First-principles data

* WTaSi4 (space group Cmmm): PBEsol density of states within about 0.2 eV of the Fermi level 0.240 states/eV per atom
* IrRhNiAl3 (space group P4mm): PBE bulk modulus 193 GPa
* beta-NaFeO2-type magnesium silicon nitride: PBEsol formation energy -1.32 eV per atom
* Hf5N5SO (space group Cm): PBE formation energy -1.82 eV per atom
* Hf2ZrTiS8 (space group P2/m), free-standing 2D crystal, 1-layer-thick film: HSE06 calculated band gap 1.58 eV
* ScSbGa2YN5 (space group Imm2): PBEsol (remark: doubtful: the cell and its end members may not have kept one structure) energy of mixing from Sc2Ga2YN5 and Sb2Ga2YN5 in the I-4m2 structure 8.605 meV/atom
* columbium, (001)-cut slab, thickness ≈ 10 Å, Ag substituted for the outermost Nb: PW91 work function 4.15 eV
* Ge2SiC (space group P3m1): PET-OMat-S (machine-learned potential) volume 16.7 Å³ per atom
* L12 AlFe3 (space group Pm-3m), (111)-oriented surface, 10.4 Å slab: MEAM (force field) surface energy 1.87 J/m²
* In2O3, (0001) film, about 10 Å thick: RPBE ionization energy 6.23 eV
* ReAg2Cl6 (space group R-3): r2SCAN magnetic moment 0.33 μB per atom
* CuAuSn (space group I4/mmm), (001)-oriented surface, 13.0 Å slab: LDA density of states within about 0.2 eV of the Fermi level 0.340 states/eV per atom
* Mg2SSe (space group R3m), (11-20)-oriented surface, 8.3 Å slab: r2SCAN electron affinity 3.05 eV
* TaW (space group Cmmm): WC density of states within about 0.2 eV of the Fermi level 0.744 states/eV per atom, mean Fermi velocity 6.443 10⁵ m/s
* orthorhombic GeS (space group Pnma), sheet, 1 layer: r2SCAN+rVV10 calculated smallest direct gap 1.989 eV; vs lab value: bulk GeS (Pnma): smallest direct gap 1.6 eV (single crystal, room-temperature absorption)
* In3Ga3Se2Te4 (space group Cm): r2SCAN+D3(BJ) volume 31.9 Å³ per atom
* SiC (space group Cm), B substituting for C (next to 2 C and 2 Si), 1 in 15: LDA substitution energy -1.97 eV
* 1T-Sc2CCl2, free-standing 2D crystal, thickness of 2 layers: LDA electron affinity 5.37 eV
* VW3 (space group Cmmm), (010)-oriented surface, 11.1 Å slab: LDA work function 5.05 eV
* Li3Ag (space group Fm-3m), neutral V_Ag defect, silver-rich, 32 atoms/cell: optB88-vdW (remark: doubtful: it includes the strain energy of another functional's geometry) formation energy 1.09 eV
* NiCu2, (010)-cut slab, thickness ≈ 11 Å, Fe substituted for the outermost Cu: PBEsol work function 4.76 eV
* zircon-type hafnium(IV) silicate, (110)-oriented surface, 9.3 Å slab: HSE06@PBE calculated smallest direct gap 6.291 eV
* rutile rhodium(IV) oxide: r2SCAN lattice constant a 4.489 Å, lattice constant c 3.091 Å; vs lab value: a = 4.489, c = 3.09 Å (rutile)
* CsNiCl3 (space group P63/mmc), (11-20) surface, 14.2 Å film: vdW-DF2 (remark: doubtful: it includes the strain energy of another functional's geometry) surface energy 0.38 J/m²
* Ir2P (space group Fm-3m), Te substituting for P, 1 in 8: RPBE (remark: doubtful: it includes the strain energy of another functional's geometry) substitution energy 3.51 eV
* Rb4PbCl6 (space group R-3c): PET-MAD-S 1.6+D3(BJ) (machine-learned potential) shear modulus (Hill average) 9.05 GPa, Young's modulus (Hill average) 23.12 GPa, elastic constant C11 25.84 GPa, elastic constant C12 12.56 GPa, elastic constant C13 11.62 GPa, elastic constant C33 33.71 GPa
* alpha-nickel sulphide (space group P6_3/mmc): PBE density of states within about 0.2 eV of the Fermi level 0.629 states/eV per atom, mean Fermi velocity 3.491 10⁵ m/s
* layered hexagonal AlN (space group P63/mmc), (10-10) surface, 5.7 Å film: PBE surface energy 1.81 J/m²
* TiFeCo2 (space group Fm-3m): EAM (force field) bulk modulus 170 GPa
* YRu3Al2 (space group P6/mmm), Bi substituting for Al, 1 in 12: PBE (remark: doubtful: the average over energy may be far from the value at the Fermi level itself, and can even change the other way) density of states within about 0.4 eV of the Fermi level 1.106 states/eV per atom
* ZrV2W3Si3 (space group Amm2): PBEsol formation energy -0.37 eV per atom
* CuSnO2 (space group P4mm), sheet, 1 layer: PBE+D3 cleavage energy 0.42 J/m²